According to DFT (PBE), Ta2InSnS4 in P-6m2, hexagonal (+1.5% uniaxial strain along [0001]) has a computed energy band gap of 0.00 eV. According to r²SCAN+D3(BJ), sodium bismuth fluoride in R-3m, rhombohedral has a computed energy band gap of 4.93 eV. According to DFT (PBEsol), Fe4Co3Ni in Cmmm, orthorhombic (+1.5% uniaxial strain along [010], other dimensions held) has a computed energy band gap of 0.00 eV. According to r2SCAN meta-GGA, TiNi2In in Fm-3m, cubic (-0.75% biaxial strain in the (001) plane) has a computed energy band gap of 0.00 eV. At the r2SCAN meta-GGA level, LaScAl2O6 in I-42m, tetragonal shows a computed energy band gap of 3.48 eV. According to HSE06 hybrid DFT, Cu2InScO4 in P-3m1, trigonal has a computed energy band gap of 1.95 eV. As measured, HgI (I4/mmm) has a band gap of 2.37 eV (at 300 K, by optical absorption, on a single crystal). According to HSE06 hybrid DFT, moschelite (HgI) in I4/mmm has a computed energy band gap of 2.24 eV. Experiment gives LaScO3 (Pnma) a band gap of 6.0 eV (onset of optical conductivity). According to GW (G₀W₀@PBE), lanthanum scandate in P3m1, trigonal has a computed energy band gap of 5.32 eV. In experiments on Ba2YInSe5 (Cmc21), the band gap is 2.31 eV (powder, diffuse reflectance). According to DFT (PBEsol), Ba2YInSe5 in Cmc21, orthorhombic has a computed energy band gap of 1.08 eV. At the HSE06 hybrid DFT level, Ag4NBr in P-43m, cubic shows a computed energy band gap of 1.22 eV. At the DFT (PBE) level, Ga5AlP4As2 in P3m1, trigonal (+1.6% uniaxial strain along [11-20]) shows a computed energy band gap of 0.44 eV. According to r2SCAN meta-GGA, V4O in Pm-3m, cubic (on the lattice of V4N) has a computed energy band gap of 0.00 eV. According to HSE06@PBE, Ag2SeBr6 in Fm-3m, cubic has a computed energy band gap of 1.89 eV. According to HSE06@PBE, cesium strontium fluoride in R-3c, rhombohedral has a computed energy band gap of 8.67 eV. At the DFT-LDA level, Pb2Si3C3Sn2 in R3m, rhombohedral (at 4 GPa) shows a computed energy band gap of 0.00 eV. At the rev-vdW-DF2 level, InScO3 in P63/mmc, hexagonal (on the lattice of InGaO3) shows a computed energy band gap of 2.96 eV. According to vdW-DF-C09, ordered Sn0.25Ge0.5Si0.25O2 in Imm2, orthorhombic (at 8 GPa) has a computed energy band gap of 2.01 eV. At the PBE0@PBE level, Zr3N2O3 in Cmcm, orthorhombic shows a computed energy band gap of 5.00 eV. According to LDA (VWN), BaAl2HfO6 in P4/mmm, tetragonal has a computed energy band gap of 2.04 eV. At the RPBE+D3(BJ) level, BiSb3S2Te4 in R3m, rhombohedral shows a computed energy band gap of 0.00 eV. At the optB88-vdW level, HfW2N3 in P2/m, monoclinic (at 10 GPa) shows a computed energy band gap of 0.00 eV. According to r2SCAN meta-GGA, Al2NP in P3m1, trigonal (on the lattice of Ga2NP) has a computed energy band gap of 0.00 eV. According to DFT (PBE), AgCuGa2Se4 in I-4 (-2% biaxial strain in the (001) plane) (remark: doubtful: the gap is so narrow that the bands may be crossed or inverted) has a computed energy band gap of 0.08 eV. At the SCAN level, Sn3Si3CGe5 in P3m1, trigonal shows a computed energy band gap of 0.00 eV.